Calculated properties

## ZnHg₂Te₃ (I2₁2₁2₁)
r²SCAN results
average bond length from Hg to its 4 closest atoms: 2.870 Å

## BaAgSi₆ (P4/mmm), fixed BaAgGa₆ cell
HSE06 results
computed energy band gap: 0.00 eV

## Hf₂GaN (P6₃/mmc)
PET-OMAD-S (machine-learned potential) results
mean atomic volume: 15.2 Å3/atom

## Y₂H₂TeSe₃ (Pm)
r2SCAN+D3(BJ) results
computed energy band gap: 1.44 eV

## nickel germanide (P4/nmm)
LDA results
lowest ω_opt(Γ) (< 0 if imaginary): 124.4 cm^-1

## YHfZn₂ (P4/mmm)
r2SCAN+SOC results
mean atomic volume: 19.9 Å3/atom

## scheelite-type yttrium orthovanadate, uniaxially strained by -1% along [001]
r²SCAN results
εs: 15.5
experiment: unstrained YVO4 (I41/amd): static permittivity = 11.03 (polycrystal, microwave TE01δ resonator)

## GaAl₄As₄Sb (Imm2)
HSE12 results
computed energy band gap: 2.01 eV

## TaP (I41md), -2.4% uniaxial strain along [110]
SG4 results
mean atomic volume: 15.2 Å3/atom

## ScAg₃As₂O₈ (C2/m)
HSE06 results
cell parameter a: 9.086 Å
unit-cell parameter b: 5.770 Å
c-axis lattice parameter: 7.261 Å
density: 5.655 g/cm3
mean NN distance: 1.837 Å
conventional unit cell angle β: 94.25 °

## Cd₃ZnO₄ (Pm)
optB88-vdW results
mean atomic volume: 15.6 Å3/atom

## InGaO₃ (Cmc2₁)
r2SCAN+D3(BJ) results
remark: without LO-TO splitting
maximum zone-center phonon frequency (no LO-TO splitting): 725 cm^-1

## B₄AsP₃ (P-43m)
MS1 results
ΔEf: -0.42 eV/atom

## Cd₂Zn₂S₃Te (R3m), -1% (0001) biaxial strain
r²SCAN results
E_strained − E_unstrained: 1.585 meV atom⁻¹
avg. in-plane stress (+ = tension): -1.044 GPa

## NaScS2 (R-3m)
r²SCAN results
density: 2.733 g/cm3
mean NN distance: 2.662 Å
cell parameter a: 3.760 Å
c-axis lattice parameter: 19.65 Å
average Sc-site bond length (6 nearest neighbors): 2.600 Å
experiment: a = 3.751 Å (powder diffraction)

## HfZr₂TiN₄ (Pmmm)
AM05 results
remark: doubtful: it includes the strain energy of another functional's geometry
ΔEf: -2.01 eV/atom

## SrI2 (P-62m), on the lattice of BaI2
HSE06 results
computed min. direct gap: 3.944 eV

## Ag2InBiCl6 (R3)
LDA results
remark: doubtful: it includes the strain energy of another functional's geometry
ΔEf: -0.81 eV/atom

## Na₂LaTlI₆ (R3)
PBEsol results
ΘD (elastic): 87.98 K

## IrNi2Cu (P4/mmm)
PBEsol+DMFT results
maximum long-time d-shell magnetic moment in the paramagnetic phase: 0.149 μ_B
maximum equal-time d-shell moment: 1.039 μ_B
quasiparticle mass enhancement: 1.400

## IrGa (P63/mmc)
PET-OMAD-S (machine-learned potential) results
mean atomic volume: 15.7 Å3/atom
experiment: IrGa (Pm-3m): volume = 13.55 Å³/atom (diffraction)

## ZrRuGa (P-62m)
MS0 results
density of states within about 0.2 eV of the Fermi energy: 0.273 states/eV per atom

## CsMg4PAs2 (P4/mmm), at 3 GPa
PBEsol results
remark: doubtful
mean high-frequency relative permittivity: 7.889
static refractive index n(0) averaged over directions: 2.809

## zinc blende calcium oxide
PBEsol results
remark: without LO-TO splitting
maximum zone-center phonon frequency (no LO-TO splitting): 381 cm^-1
experiment: CaO (Fm-3m): highest zone-centre phonon = 311 cm⁻¹